DFT results

Within LDA, SnCdS₂ [P4mm, #99] is found to have a mean carrier speed at the Fermi energy of 3.972 10⁵ m/s.
B1 CdSe was studied in PBE, where its mean carrier speed at the Fermi energy equals 4.081 10⁵ m/s, its Voigt–Reuss–Hill shear modulus equals 26.81 GPa, its isotropic Young's modulus in the Voigt–Reuss–Hill (VRH) scheme equals 70.09 GPa, its C11 equals 102.3 GPa, its C12 equals 39.69 GPa and its C44 equals 24.16 GPa. Measurements on CdSe (P63mc) find a shear modulus of 15.3 GPa and a Young's modulus of 50 GPa.
Within PBEsol, Se [Pbam, #55] (remark: doubtful) is found to have a mean carrier speed at the Fermi energy of 11.22 10⁵ m/s.
Within PBE, AgTaP₂ [R-3m, #166] is found to have a mean carrier speed at the Fermi energy of 3.967 10⁵ m/s.
CdMnSSe [R3m] was studied in PBEsol (remark: not the ground state), where its mean carrier speed at the Fermi energy equals 3.197 10⁵ m/s and its highest spin moment of any atom equals 4.199 μB.
ordered Zr₀.₅Ti₀.₅Ge [R-3m, #166] (-0.8% uniaxial strain along [0001]) was studied in rev-vdW-DF2 (remark: doubtful), where its mean carrier speed at the Fermi energy equals 3.735 10⁵ m/s.
Within PBE, CuInBi [I4mm, #107] (remark: doubtful) is found to have a mean carrier speed at the Fermi energy of 8.689 10⁵ m/s.
Within PBEsol, B2 CoAl [Pm-3m, #221] (at 5 GPa) (remark: doubtful) is found to have a mean carrier speed at the Fermi energy of 3.016 10⁵ m/s.
La₃Pb [Pm-3m, #221] was studied in PBEsol (remark: doubtful), where its mean carrier speed at the Fermi energy equals 3.180 10⁵ m/s.
Within WC, LiGa₃ [Pm-3m, #221] (on the lattice of LuGa3) (remark: doubtful) is found to have a mean carrier speed at the Fermi energy of 11.21 10⁵ m/s.
LiIn₂Sn [Fm-3m, #225] was studied in BLYP (remark: doubtful), where its mean carrier speed at the Fermi energy equals 6.043 10⁵ m/s.
Within r²SCAN, RuCoAl₂ [Fm-3m, #225] is found to have a mean carrier speed at the Fermi energy of 5.998 10⁵ m/s.
PdAu₂Cu [P3m1, #156] (at 8 GPa) was studied in PBEsol (remark: doubtful), where its mean carrier speed at the Fermi energy equals 8.000 10⁵ m/s.
Within PBEsol, PtFe₃ [P4/mmm, #123] (remark: doubtful) is found to have a mean carrier speed at the Fermi energy of 2.543 10⁵ m/s.
alpha′-Ag3In [Pm-3m] (at 10 GPa) was studied in LDA, where its mean carrier speed at the Fermi energy equals 12.85 10⁵ m/s.
LaY [P-6m2, #187] (+3.6% biaxial strain in the (0001) plane) was studied in PBEsol, where its mean carrier speed at the Fermi energy equals 2.773 10⁵ m/s and its average of the two in-plane principal stresses (tension taken as positive) equals 2.059 GPa.
ThAu2 [P6/mmm] (at 3 GPa) was studied in WC (remark: doubtful), where its mean carrier speed at the Fermi energy equals 4.548 10⁵ m/s.
Within r²SCAN+D3(BJ), Hg [P6/mmm, #191] (+1.6% uniaxial strain along [0001]) is found to have a mean carrier speed at the Fermi energy of 9.819 10⁵ m/s.
Within PBEsol, PtNiAuZn [F-43m, #216] is found to have a mean carrier speed at the Fermi energy of 4.632 10⁵ m/s.
CuScSbCl [R3m] was studied in LDA, where its mean carrier speed at the Fermi energy equals 4.760 10⁵ m/s.
Within PBE+D3(BJ), PtTe₂ [P-3m1, #164] (at 3 GPa) (remark: doubtful) is found to have a mean carrier speed at the Fermi energy of 6.074 10⁵ m/s and a ħω_p,c of 4.668 eV. In the lab, PtTe2 (P-3m1) shows a plasma energy of 3.43 eV (in the basal plane, at 10 K, from infrared reflectivity, on a single crystal).
Within r²SCAN, Ru₂FePb [Fm-3m, #225] is found to have a mean carrier speed at the Fermi energy of 4.372 10⁵ m/s and a highest spin moment of any atom of 3.362 μB.
Within RPBE, ordered In₀.₅Ga₀.₅ [R-3m, #166] is found to have a mean carrier speed at the Fermi energy of 13.12 10⁵ m/s and a ΔE relative to the CsCl-type structure of 5.67 meV atom⁻¹.
AlCu [P4/mmm, #123] was studied in PBE (remark: doubtful), where its mean carrier speed at the Fermi energy equals 9.011 10⁵ m/s.